Computed values

Q: What does GGA-PBEsol give for Ni1 Pd1 Pt2 Si4 (Pm)?
A: The total DOS at the Fermi energy is 0.264 states/eV per atom.

Q: What does LDA give for Al3 As1 Ga1 P3 (R3m) ([0001] axis strained uniaxially by -1.2%)?
A: The V/N is 20.5 Å³/atom.

Q: What does HSE06@PBE give for a sheet of BAs?
A: The calculated lowest direct bandgap is 1.184 eV.

Q: What does GGA-PBE give for Cl6 Cs2 Ti1 (Fm-3m) (at 6 gigapascals)?
A: The V/N is 24.8 Å³/atom.
When Cl6 Cs2 Ti1 (Fm-3m) at ambient pressure is measured, the volume is 29.64 Å³/atom (diffraction).

Task: estimate the PBE+U result for Cu1 Gd1 S2 (P2_1/c).
Answer: highest spin magnetic moment among all atomic sites 6.870 μ_B

Task: estimate the AM05 result for wurtzite InP.
Answer: V/N 25.9 Å³/atom
Measurements on InP (F-43m) find a volume of 25.03 Å³/atom (diffraction).

Task: estimate the GGA-PBE result for Al9 Ni3 Tb1 (R32).
Answer: heat of formation -0.52 eV atom⁻¹

Q: What does GGA-PBEsol give for Mn1 O6 Sr2 Ti1 (P4/mmm) (at 12 gigapascals) (remark: not the ground state)?
A: The net magnetization is 0.30 μB/atom.

Q: What does GGA-PBE give for Nb1 O8 Ti2 V1 (Cmm2)?
A: The highest spin magnetic moment among all atomic sites is 1.242 μ_B.

Task: estimate the PET-OMat-S+D3(BJ) (machine-learned potential) result for pyrite-type MgTe2 ((111) in-plane biaxial strain of +1.5%) (remark: without LO-TO splitting).
Answer: highest phonon wavenumber at q = 0 (without LO–TO splitting) 227 cm-1

Q: What does GGA-PBE give for Ba3Ti2SnO9 (Cmmm)?
A: The heat of formation is -2.78 eV atom⁻¹.

Q: What does HSE give for O4 Ti1 Zr1 (I-4m2)?
A: The calculated electronic band gap is 3.75 eV.
As measured, O4 Ti1 Zr1 (alloy, Pbcn) has a band gap of 3.65 eV (diffuse reflectance at room temperature).

Q: What does r²SCAN+D3(BJ) give for H2 O3 Se1 (P1)?
A: The CBM effective mass is 1.16 m0.

Q: What does GGA-PBEsol give for CdNi3O4 (Pm-3m) (+1% uniaxial strain along [111], other dimensions held) (remark: doubtful)?
A: The net magnetization is 0.18 μB/atom.

Task: estimate the r²SCAN result for Al1 Co2 Fe1 (P4/mmm).
Answer: net magnetization 1.29 μB/atom
In the lab, Al1 Co2 Fe1 (Fm-3m) shows a saturation moment per atom of 1.175 μB (polycrystal, 10 K, M-H loop).

Task: estimate the GGA-PBEsol result for Ir1 Pd3 (Pm-3m).
Answer: Poisson's ratio (Voigt–Reuss–Hill average) 0.327, longitudinal wave speed cL in a polycrystal 5.075 km/s, polycrystalline transverse sound velocity 2.575 km/s and elastic Debye temperature θD 353.7 K

Q: What does LDA give for Al2 As3 Ga1 (I-4m2) ((110) in-plane biaxial strain of +2%)?
A: The cell parameter a is 3.988 angstrom, the c-axis length is 17.22 angstrom, the density ρ is 4.230 g/cc, the mean nearest-neighbour distance is 2.455 angstrom, the d_min(Al–first shell) is 2.454 angstrom and the longest Al–neighbour distance in the first coordination sphere is 2.458 angstrom.

Task: estimate the GGA-PBE result for Li2 O6 Te1 Zr1 (R3) ((0001) in-plane biaxial strain of -0.8%).
Answer: V/N 10.9 Å³/atom
When unstrained Li2 O6 Te1 Zr1 (R3) is measured, the volume is 10.69 Å³/atom (diffraction).

Task: estimate the GGA-PBE result for N2 Nb1 Zr1 (P4/mmm) ((001) in-plane biaxial strain of -1.5%).
Answer: mean density of states in a window of roughly ±0.2 eV centred on EF 0.407 states/eV per atom and average band velocity magnitude at EF 8.927 10⁵ m/s

Task: estimate the r²SCAN+D4 result for La1 Na2 Nd1 O4 (I-4m2).
Answer: net magnetization 0.38 μB/atom

Q: What does MACE-MPA-0 (machine-learned potential) give for In1 N7 Sc6 (R-3m) (remark: without LO-TO splitting)?
A: The highest phonon wavenumber at q = 0 (without LO–TO splitting) is 623 cm-1.

Q: What does LDA give for Li2HfO3 (C2/m) (+2% biaxial strain in the (001) plane)?
A: The static εr is 19.4.

Task: estimate the LAK result for an ultrathin sheet of Hf1 O2.
Answer: valence band maximum below the vacuum level 8.27 eV

Task: estimate the optB88-vdW result for Nb1 O6 Sr2 Ti1 (P4/mmm) (+1.5% [110]/[001] shear strain).
Answer: calculated electronic band gap 0.00 eV